Simulation summary

formula, symmetry, system, experiment, functional, remark, result
Ta2RhSi2, P4/mbm, -, -, r²SCAN, -, bulk resistivity at room temperature 90.2 uOhm cm
Mg2C, Fm-3m, +2.25% biaxial strain in the (110) plane, -, GGA-PBEsol, without LO-TO splitting, highest optical phonon frequency at Γ 409 1/cm
Ga2AlAs3, #156, -, -, r²SCAN, -, "softest optical mode frequency at q = 0 (negative if unstable) 63.90 1/cm; orientation-averaged phonon thermal conductivity at 300 K 38.35 W/(m·K); lattice thermal conductivity perpendicular to the c axis at 300 K 41.77 W/(m·K); mean phonon thermal conductivity κph at 300 K, excluding phonon-isotope scattering 39.03 W/(m·K)"
ScLaYAg, P4mm, -, -, DFT-LDA, -, V/N 24.5 Å³ per atom
RaCd2P2, #164, -, -, PET-MAD-S 1.6 (machine-learned potential), without LO-TO splitting, highest optical phonon frequency at Γ 286 1/cm
LaNi, R-3m, -, -, GGA-PBEsol, -, V/N 24.8 Å³ per atom
Mg4Ag3Ga, #123, -, -, r2SCAN+SOC, -, V/N 18.2 Å³ per atom
Al3NPAs, #44, under uniaxial strain of +0.5% in the [010] direction, -, r²SCAN, -, V/N 17.1 Å³ per atom
GaAsSSe3, P1, -, -, r²SCAN, -, softest optical mode frequency at q = 0 (negative if unstable) 51.65 1/cm
HfSeH2, #166, "(0001) in-plane biaxial strain of -3%, no out-of-plane cell relaxation", -, HSE06+D3, -, average nearest-neighbor distance ⟨dNN⟩ 2.146 Å; shortest Se–neighbor distance in the first coordination shell 2.610 Å; maximum first-shell bond length around selenium 2.823 Å
RbO2Cl, #63, -, -, r²SCAN, -, static dielectric constant ε0 5.5
tellurium trioxide, #52, -, -, GGA-PBEsol, -, static dielectric constant ε0 9.7
KSr2O6I, #148, -, -, GGA-PBEsol, -, θD from elastic constants 306.9 K
SnCdSe2, Pmmn, on the lattice of SnZnSe2, -, sX-LDA, -, computed VBM–CBM gap 0.00 eV
ZrZn2, #189, -, "ZrZn2 (cubic Laves, MgCu2 type, Fd-3m): band gap 0 eV (a metal, no gap)", GGA-PBEsol, -, computed VBM–CBM gap 0.00 eV
Heusler ScPd2Sn, Fm-3m, +3% uniaxial strain along [001], unstrained ScPd2Sn (Fm-3m): volume 17.19 Å³/atom (diffraction), r²SCAN, -, V/N 17.5 Å³ per atom
In3AlP2As2, Amm2, "+1.5% uniaxial strain along [001], other dimensions held", -, HSE, -, computed VBM–CBM gap 1.17 eV
Cu2Ga2Te3Se, #5, -, -, HSE, -, computed VBM–CBM gap 1.28 eV
α-tin(II) sulfide, -, -, volume 24.31 Å³/atom (diffraction), BLYP, doubtful: it relaxed to a cell whose proportions differ from the given one's by over 8%, V/N 31.7 Å³ per atom
Na2CdGeSe4, I-42m, -, -, vdW-DF3-opt1, -, heat of formation -0.70 eV atom⁻¹
Li2AgSO4F, #111, -, -, HSE, -, heat of formation -1.68 eV atom⁻¹
Al2Rh, #47, -, -, HSE12s, -, computed VBM–CBM gap 0.00 eV
V2BC, Amm2, -, -, N12, -, density of states N(E) averaged over approximately EF ± 0.2 eV 0.528 states/eV per atom; mean magnitude of the group velocity on the Fermi surface 3.748 10⁵ m/s
SnPtS2Se2, #156, -, -, rVV10, -, heat of formation -0.38 eV atom⁻¹